* Ti2S (P-3m1), on the lattice of Zr2S: HSE06 hybrid DFT DOS within ~0.2 eV of EF 0.447 states/eV per atom
* CsInSe2 (I-4m2, no. 119): WC minimum optical phonon frequency ω_min at the Γ point (imaginary modes negative) 54.27 cm⁻¹
* Sc4Ir2Au (R-3m, no. 166): DFT (PBEsol) formation energy per atom -0.83 eV/atom
* Pd5SnGe (P4/mmm, no. 123): DFT-LDA (remark: doubtful: it includes the strain energy of another functional's geometry) formation energy per atom -0.49 eV/atom
* BaHg2 (Imma, no. 74), with the lattice vectors of BaIn2: DFT-LDA (remark: doubtful) DOS within ~0.2 eV of EF 0.591 states/eV per atom
* InGaAl4P6 (P3m1, no. 156), biaxial ε∥ = -2%, (0001) plane: SevenNet-l3i5+D3(BJ) (machine-learned potential) mean atomic volume 20.3 A^3/atom
* YSc2InN4 (I-4m2, no. 119), biaxial ε∥ = -2.4%, (001) plane: EV93 calculated lowest direct bandgap 0.932 eV
* HfAuCu4 (F-43m, no. 216), biaxial ε∥ = +1%, (001) plane: r2SCAN meta-GGA DOS within ~0.2 eV of EF 0.494 states/eV per atom, strain-induced change in total energy 2.340 meV per atom, average in-plane stress (tensile positive) 2.674 GPa
* La4O (Pm-3m, no. 221), -2.4% biaxial (110) strain at constant perpendicular cell length: r2SCAN meta-GGA minimum optical phonon frequency ω_min at the Γ point (imaginary modes negative) 65.99 cm⁻¹
* AgO (P42/mmc): r2SCAN meta-GGA DOS within ~0.2 eV of EF 0.436 states/eV per atom, average vF 3.571 10⁵ m/s, direction-averaged Drude plasma frequency 3.316 eV, in-plane Drude plasma frequency 2.900 eV, ωp ∥ c 4.021 eV, (ρλ)_avg over directions 17.87 10⁻¹⁶ Ω m²
* Ni2PdSn (Cmcm, no. 63): MACE-MPA-0 (machine-learned potential) formation energy per atom -0.25 eV/atom
* ZrSi2-type HfSi2, biaxial ε∥ = +1.5%, (010) plane: r2SCAN meta-GGA mean atomic volume 16.5 A^3/atom [experiment: unstrained HfSi2 (Cmcm): volume 16.23 Å³/atom (diffraction)]
* AlLaAg2 (R-3m, no. 166): SCAN+rVV10 formation energy per atom -0.36 eV/atom
* ScAuO3 (Cmmm, no. 65): MACE-MPA-0 (machine-learned potential) formation energy per atom -1.90 eV/atom
* Nb2Co (I4/mcm, no. 140): PET-OMAD-S (machine-learned potential) (remark: without LO-TO splitting) maximum zone-center phonon frequency (no LO-TO splitting) 271 cm⁻¹
* TiVCr4 (F-43m, no. 216): DFT (PBEsol) minimum optical phonon frequency ω_min at the Γ point (imaginary modes negative) 227.6 cm⁻¹
* ordered AlSn0.5Ge0.5Se1.5S0.5 (Cm, no. 8): HSE06 hybrid DFT (remark: doubtful: the cell and its end members may not have kept one structure) energy of mixing ΔE_mix (reference states: Al2Sn2Se3S and Al2Ge2Se3S, both in space group Fmm2) -7.036 meV per atom
* Hf3Fe2Ni (P4/mmm, no. 123), +1% [100] uniaxial strain: HSE06 hybrid DFT minimum optical phonon frequency ω_min at the Γ point (imaginary modes negative) 46.96 cm⁻¹
* InGa3Sb2As2 (R3m): r²SCAN+SOC formation energy per atom -0.31 eV/atom
* H6O2ICl (R3m, no. 160): sX-LDA calculated band gap 5.21 eV
* ordered Mg0.5Zn0.5GeAs2 (I-4, no. 82): LAK mean atomic volume 24.7 A^3/atom
* CaN2 (I4/mmm): GAM DOS within ~0.2 eV of EF 0.469 states/eV per atom, average vF 5.171 10⁵ m/s, direction-averaged Drude plasma frequency 5.180 eV, in-plane Drude plasma frequency 4.296 eV, ωp ∥ c 6.601 eV, (ρλ)_avg over directions 10.59 10⁻¹⁶ Ω m²
* BaCu2Sn (R-3m), on the lattice of BaAu2Sn: r²SCAN+SOC DOS within ~0.2 eV of EF 0.303 states/eV per atom, average vF 6.425 10⁵ m/s
* stannite Ag2ZnSnS4, biaxial ε∥ = +1%, (110) plane: r2SCAN meta-GGA (remark: without LO-TO splitting) maximum zone-center phonon frequency (no LO-TO splitting) 335 cm⁻¹
* ordered RbTa0.75Nb0.25O3 (Im-3m, no. 229): HISS calculated lowest direct bandgap 3.970 eV
* ordered Al0.5Ga0.5As0.75Sb0.25 (Amm2, no. 38): PET-OMat-S+D3(BJ) (machine-learned potential) bulk elastic modulus 64 GPa
* PbCdSn2Sb4 (I-4, no. 82): DFT-LDA mean atomic volume 35.8 A^3/atom
* GeTiO4 (Cc, no. 9), biaxial ε∥ = -1%, (100) plane: evGW0@PBEsol calculated band gap 7.33 eV
* W2GeC (P63/mmc, no. 194), with the lattice vectors of Nb2GeC: r2SCAN meta-GGA (remark: without LO-TO splitting) maximum zone-center phonon frequency (no LO-TO splitting) 555 cm⁻¹
* stannite Cu2CdGeSe4 (I-42m, no. 121), +1.6% [100] uniaxial strain: HSE12s calculated band gap 1.13 eV [experiment: unstrained Cu2CdGeSe4 (I-42m): band gap 1.29 eV (300 K)]
* cubic perovskite CsHgF3, -3.6% biaxial (111) strain at constant perpendicular cell length: LDA (VWN) (remark: doubtful) harmonic mean of the directional hole effective masses 0.755 m0
* ordered Mg0.25Cd0.75Se0.25Te0.75 (Pmm2, no. 25), -1% [010] uniaxial strain: DFT (PBEsol) mean atomic volume 32.1 A^3/atom